DFT results

Task: estimate the OFR2 result for tetragonal NiRhMo2 (space group P4/mmm, tetragonal).
Answer: DOS near EF (about ±0.2 eV) 0.884 states/eV per atom and Fermi velocity averaged over the Fermi surface 3.927 10⁵ m/s

Task: estimate the rVV10 result for alpha-V2O5 (space group Pmmn, orthorhombic).
Answer: CBM effective mass 2.73 m₀

Q: What does PET-OMat-S (machine-learned potential) give for tetragonal Ni4Co15Fe (space group P4/mmm, tetragonal) (under an applied pressure of 5 GPa)?
A: The average volume per atom is 11 A^3/atom.

Task: estimate the PET-MAD-S 1.6 (machine-learned potential) result for Ga4SnSb2Te (space group Cm).
Answer: average volume per atom 30 A^3/atom

Q: What does vdW-DF3-opt2 give for tetragonal MoZr4N4 (space group I4/m, tetragonal) (remark: doubtful: it includes the strain energy of another functional's geometry)?
A: The formation energy is -1.6 eV atom⁻¹.

Q: What does PET-OMat-S (machine-learned potential) give for orthorhombic ordered Hf0.5Ti1.5Si (space group Fmm2, orthorhombic) (remark: without LO-TO splitting)?
A: The highest-frequency Γ mode without LO–TO splitting is 405 cm^-1.

Q: What does WC give for chalcopyrite GaAgSe2 (space group I-42d, tetragonal)?
A: The average volume per atom is 25 A^3/atom.
Experimentally, GaAgSe2 (I-42d) has a volume of 24.26 Å³/atom (diffraction).

Q: What does DFT-PBEsol give for monoclinic In2NaBr3 (space group C2/c, monoclinic) (ordered C2 structure with 56% unlike-atom pairs) (remark: doubtful: it relaxed to a cell whose proportions differ from the given one's by over 8%)?
A: The aggregate compressional wave velocity VP is 2.423 km s⁻¹, the shear sound speed (polycrystalline) is 1.208 km s⁻¹ and the Debye temperature derived from elastic moduli is 127.7 K.

Q: What does DFT-HSE06 give for monoclinic Li3SbO4 (space group C2/m, monoclinic)?
A: The calculated energy gap is 4.3 eV.

Task: estimate the PET-OMat-S (machine-learned potential) result for tetragonal Ni2PtMnW2 (space group P4mm, tetragonal) ((100) in-plane biaxial strain of -0.8%).
Answer: total energy per atom referenced to zero strain 2.436 meV/atom and average of the two in-plane principal stresses (tension taken as positive) -3.669 GPa

Q: What does WC give for tetragonal ZrBaO3 (space group I4/mcm, tetragonal) (shear strain of +2.25% between the [100] and [001] directions)?
A: The total energy per atom referenced to zero strain is 1.755 meV/atom and the shear component of the stress tensor is 1.836 GPa.

Q: What does DFT-PBEsol give for tetragonal Cu3Ni3Ir (space group I4mm, tetragonal) (remark: doubtful)?
A: The formation energy is 0.1 eV atom⁻¹.

Task: estimate the HSE06+D3(BJ) result for monoclinic Bi2AsSe2 (space group C2/m, monoclinic).
Answer: calculated lowest direct bandgap 0.525 eV

Task: estimate the DFT-r2SCAN result for orthorhombic RhIr3Nb4 (space group Pmmm, orthorhombic).
Answer: unit-cell edge length a 3.863 Å, unit-cell edge length b 4.049 Å, c lattice constant 8.072 Å, mass density 13.82 g cm⁻³ and avg. NN distance rNN 2.789 Å

Task: estimate the CHGNet 0.3.0 (machine-learned potential) result for orthorhombic Al6NiRh3 (space group Amm2, orthorhombic).
Answer: average volume per atom 14 A^3/atom

Q: What does r²SCAN+rVV10 give for triclinic C4H6O2S2 (space group P-1, triclinic) (under an applied pressure of 4.5 GPa)?
A: The average volume per atom is 9 A^3/atom.
Experiment gives C4H6O2S2 (P-1) at ambient pressure a volume of 10.92 Å³/atom (153 K, diffraction).